At the r2SCAN level, monoclinic In4BAs3Sb2 in No. 8 shows a density of 5.692 g/cm³, a mean distance to the nearest neighbour of 2.471 Å, a lattice constant a of 14.13 Å, a lattice constant b of 4.231 Å, a lattice constant c of 10.43 Å and a β of the conventional cell of 118.6 °.

At the PBEsol level, rhombohedral lithium nickel silicide Li2Ni3Si in No. 166 (remark: without LO-TO splitting) shows a top optical phonon of 468 cm-1.

At the PBEsol level, K2LiInBr2Cl4 in P1 shows a volume of 32 Å³/atom.

At the PET-MAD-S 1.6 (machine-learned potential) level, YTiN2 in R-3m shows an elastic constant C44 of 162.2 GPa, a Poisson's ratio (Hill average) of 0.199, a longitudinal speed of sound in a polycrystal of 8.255 km/s, a transverse speed of sound in a polycrystal of 5.059 km/s and an elastic Debye temperature of 729.5 K.

At the PBEsol level, tetragonal YGaO2S in No. 99 shows a lowest optical phonon at the zone centre (negative if imaginary) of 157.5 cm⁻¹.

According to r2SCAN, PbCd4Se5 in I-4 has a mean electron mass of 1.29 m_e.

According to r2SCAN, CdSe in Fm-3m (-1% biaxial strain in the (001) plane) has a volume of 23 Å³/atom. Experimentally, unstrained CdSe (P63mc) has a volume of 28.05 Å³/atom (diffraction).

According to PBEsol, monoclinic Mg2Sc2MoWO8 in No. 12 (-1.5% uniaxial strain along [010]) (remark: not the ground state) has a net moment of 0.0 μB/atom.

According to PBEsol, monoclinic calcium aluminum germanide CaAl3Ge in No. 8 has a lowest optical phonon at the zone centre (negative if imaginary) of 75.99 cm⁻¹.

At the PBEsol+D3(BJ) level, Ba2MgSe2I2 in I4/mmm (remark: doubtful: it includes the strain energy of another functional's geometry) shows an energy of formation of -1.9 eV/atom.

According to OFR2, tetragonal intermetallic V3Re5 in No. 123 has a calculated band gap of 0.0 eV.

According to LDA, orthorhombic molybdenum phosphide MoP in No. 62 has an energy of formation of -0.7 eV/atom.

According to HSE06+BSE, monoclinic K3NaH2O2Cl2 in No. 6 has a binding energy of the lowest direct exciton of 1.254 eV, an energy of the lowest bright exciton of 4.177 eV and a refractive index at 589 nm with excitons of 1.687.

According to r²SCAN+D3(BJ), tetragonal intermetallic SrLiBi in No. 109 has a hole mass (harmonic mean over directions) of 0.648 m_e.

According to PBEsol, Ga3AlPAs3 in Pmm2 (-0.75% uniaxial strain along [010]) has a calculated smallest direct gap of 0.945 eV.

According to r²SCAN+D3(BJ), monoclinic hafnium selenide HfSe3 in No. 11 (-1.5% biaxial strain in the (001) plane) has a calculated band gap of 0.3 eV. When unstrained HfSe3 (ZrSe3 type, P21/m) is measured, the optical gap is 1.02 eV (diffuse reflectance spectroscopy).

According to PBEsol, KLuO2 in P63/mmc has a bulk modulus of 93 GPa.

According to HSE06, monoclinic sodium nitride NaN3 in No. 12 has a volume of 15 Å³/atom.

At the PBEsol level, orthorhombic ordered In0.8Al0.2N in No. 44 shows a lowest optical phonon at the zone centre (negative if imaginary) of 77.48 cm⁻¹.

According to rev-vdW-DF2, Li4AgNI2 in Immm has a lowest optical phonon at the zone centre (negative if imaginary) of 53.08 cm⁻¹.

At the LAK level, ZnSnF6 in Fm-3m shows a mean electron mass of 0.46 m_e.

According to PBEsol, tetragonal tin lead titanium oxide SnPbTi2O6 in No. 107 has a static permittivity of 49.

According to PBEsol, cubic intermetallic TiPdNiGa in No. 216 has a volume of 14 Å³/atom.

According to PBEsol+DMFT, cubic intermetallic YTiInGa in No. 216 (remark: not the ground state) has a largest lasting moment of a d shell in the paramagnet of 0.998 μB, a largest instantaneous moment of a d shell of 1.861 μB and a mass enhancement of the quasiparticles of 1.861.